At the GGA-PBE level, MoRu [P6̄m2] (remark: doubtful: it includes the strain energy of another functional's geometry) shows an energy of formation of 0.08 eV/atom.
According to rVV10, an ultrathin sheet of ordered SnS₁.₅Se₀.₅ has an energy of formation of -0.34 eV/atom.
At the r²SCAN level, cubic Na₃SbSe₄ shows an energy of formation of -0.88 eV/atom.
At the GGA-PBE level, Fe₂Co₂PtNi [Amm2] shows an energy of formation of -0.04 eV/atom.
According to GGA-PBE, CuCo₂Pd [P4mm] has an energy of formation of 0.05 eV/atom.
At the GGA-PBE level, AuCuSn₂ [P3̄m1] (remark: doubtful: it includes the strain energy of another functional's geometry) shows an energy of formation of -0.11 eV/atom.
In the lab, RhAl (Pm-3m) shows a formation enthalpy of -212.7 kJ/mol (powder, direct synthesis calorimetry). According to PET-OMat-S (machine-learned potential), RhAl [P3m1] has an energy of formation of -0.39 eV/atom.
At the GGA-PBE level, RuFe₄B₂Si [I4/mcm] shows an energy of formation of -0.25 eV/atom.